Computed values

compound, space group, system, method, result, lab value
α-Si₃N₄, "P31c, no. 159", biaxially strained by -3% in the (0001) plane, DFT (PBEsol), atomic volume 10 Å³ per atom, unstrained Si3N4 (P31c): volume 10.49 Å³/atom (diffraction)
TaGe2, I4/mmm, at 3 GPa, PET-OMAD-S (machine-learned potential), lowest optical phonon frequency at Γ (imaginary shown as negative) 163.8 cm^-1, -
ordered As₂Se₀.₅S₀.₅, "Pc, no. 7", -, vdW-DF-cx, calculated band gap 0.0 eV, -
VMoN2, P-6m2, -1% biaxial strain in the (0001) plane, DFT-LDA, atomic volume 9 Å³ per atom, -
Sc3YN, Pm-3m, -, DFT (PBEsol), formation energy from the elements -0.6 eV/atom, -
TaTiN2, Imm2, -, DFT (PBEsol), average DOS within approximately ±0.2 eV of the Fermi level 0.646 states/eV per atom; ⟨v_F⟩ 2.565 10⁵ m/s, -
ZnCdLi₂F₆, "R3, no. 146", -, SevenNet-l3i5 (machine-learned potential), bulk elastic modulus 53 GPa, -
AuSn8Sb, C222, "+4.5% biaxial strain in the (100) plane, other dimensions held", DFT (PBE), mean biaxial stress (tension positive) 3.361 GPa, -
Cd₂Hf₃Ca₃C₂, "P-4m2, no. 115", biaxially strained by -3% in the (001) plane, r2SCAN meta-GGA, atomic volume 20 Å³ per atom, -
CoRuMo₂Si₂, "Pmmm, no. 47", "(001) biaxial strain, ε_∥ = +2.4%, ε_⊥ = 0", DFT (PBE), average nearest-neighbor distance ⟨d_NN⟩ 2.466 Å; shortest Si–neighbor distance in the first coordination shell 2.423 Å; longest Si–neighbour distance in the first coordination sphere 3.027 Å, -
AuBiSSe, R3m, -, PBE+D3(BJ), atomic volume 27 Å³ per atom, -
AgCuSn, I4/mmm, -1.2% uniaxial strain along [110], DFT (PBE), strain averaged over the two transverse directions 0.393 %, -